First-principles data

With optB86b-vdW, we obtain for MnCuSb (F-43m) (on the lattice of MnPtSb) a net magnetization of 1.48 μB per atom.
Calculations on CrMnSb2 (P-3m1) with PBE yield a net magnetization of 1.44 μB per atom.
With LDA, we obtain for a two-dimensional structure of cobalt chloride (CoCl$_{2}$) (+2.4% biaxial strain in its plane) a net magnetization of 1.00 μB per atom.
With PBE, we obtain for bcc iron (Im-3m) a net magnetization of 2.17 μB per atom. Experimentally, it has a saturation moment per atom of 2.22 μB (ground state).
With PBE, we obtain for CuFe$_{2}$Ni$_{5}$ (Pmmm) (+1% biaxial strain in the (001) plane, other dimensions held) a net magnetization of 1.12 μB per atom.
With PBE, we obtain for FeMnPt (Fmm2) (-4.5% uniaxial strain along [001]) a net magnetization of 0.00 μB per atom.
With PBEsol, we obtain for barium iron niobate (Ba$_{2}$FeNbO$_{6}$) (P4/mmm) (-1.6% biaxial strain in the (110) plane) a net magnetization of 0.37 μB per atom.
With LDA, we obtain for VSnSSe3 (P3m1) a net magnetization of 0.18 μB per atom.
With PW91, we obtain for Ni3Fe (I4/mmm) a net magnetization of 1.13 μB per atom. Experiment gives Ni3Fe (Cu3Au type, Pm-3m) a saturation moment per atom of 1.2 μB (ordered, approximate).
With r²SCAN+rVV10, we obtain for BiBr$_{2}$Cr$_{2}$I (Pmm2) (remark: doubtful: the k-mesh, or the interpolation on it, may be too coarse) a net magnetization of 1.10 μB per atom.
Calculations on CoCuSe$_{2}$ (P3m1) with PBEsol (remark: not the ground state) yield a net magnetization of 0.31 μB per atom.
With WC, we obtain for Cu$_{2}$MnSn (Cmcm) (-2.25% biaxial strain in the (100) plane, other dimensions held) a net magnetization of 0.85 μB per atom. In experiments on unstrained Cu2MnSn (Fm-3m), the saturation moment per atom is 1.02 μB (printed as average moment per Mn atom).
Calculations on CoPd (R-3m) with AM05 yield a net magnetization of 1.06 μB per atom. As measured, CoPd (phase not stated) has a saturation moment per atom of 1.16 μB.
Calculations on CoFLi$_{2}$O$_{2}$ (P-3m1) with PBE+U yield a net magnetization of 0.00 μB per atom.
With mBJ, we obtain for NiWO4 (P2/c) (+1.5% biaxial strain in the (001) plane, other dimensions held) a net magnetization of 0.33 μB per atom.
With PBE, we obtain for MnPtS$_{2}$ (C2/m) a net magnetization of 0.00 μB per atom.
With PBE, we obtain for Fe$_{2}$MnPd$_{4}$Pt$_{5}$ (Pmm2) (+2% uniaxial strain along [010], other dimensions held) a net magnetization of 1.10 μB per atom.
Calculations on CoLuMnO$_{4}$ (R3m) with WC yield a net magnetization of 0.98 μB per atom.
With PBEsol, we obtain for IrCoAl2 (P4/mmm) a net magnetization of 0.05 μB per atom.
Calculations on scacchite (manganese(II) chloride) (R-3m) with r²SCAN+rVV10 (remark: not the ground state) yield a net magnetization of 1.67 μB per atom.
With PBE+U, we obtain for F$_{10}$Hg$_{2}$MnV (P2$_{1}$/c) a net magnetization of 0.43 μB per atom.
Calculations on bcc cobalt with optB86b-vdW yield a net magnetization of 1.68 μB per atom. Experiment gives it a saturation moment per atom of 1.41 μB (bcc).
Calculations on B20-type manganese monogermanide with r²SCAN yield a net magnetization of 1.11 μB per atom. When MnGe (P213) is measured, the saturation moment per atom is 1 μB (cubic B20 (FeSi type), ceramic, high-field magnetisation).
Calculations on Co$_{2}$GeSi (P4/mmm) (-1% uniaxial strain along [110]) with LDA yield a net magnetization of 0.19 μB per atom.
Calculations on Hf$_{2}$O$_{8}$TiW (Cmm2) with SCAN yield a net magnetization of 0.17 μB per atom.
Calculations on brucite-type CoH$_{2}$O$_{2}$ (-1% biaxial strain in the (0001) plane) with LDA+U yield a net magnetization of 0.60 μB per atom.
Calculations on MnNbZr (Imma) with r²SCAN+rVV10 yield a net magnetization of 0.30 μB per atom.
With PBE, we obtain for samarium (Sm) (P6$_{3}$/mmc) a net magnetization of 6.62 μB per atom.
With r²SCAN, we obtain for NiPd (R-3m) a net magnetization of 0.56 μB per atom.
With LDA, we obtain for AuNi$_{3}$ (R-3m) (+0.75% shear strain between [1-100] and [11-20]) a net magnetization of 0.43 μB per atom. Measurements on unstrained Ni0.75Au0.25 (alloy, Fm-3m) find a saturation moment per atom of 0.32 μB (quenched solid solution, from saturation magnetisation extrapolated to 0 K).
Calculations on NaNiO$_{6}$Si$_{2}$ (C222) with PBE+U yield a net magnetization of 0.00 μB per atom.
With PBEsol, we obtain for Al$_{2}$Ni$_{3}$ (P4/mmm) a net magnetization of 0.02 μB per atom.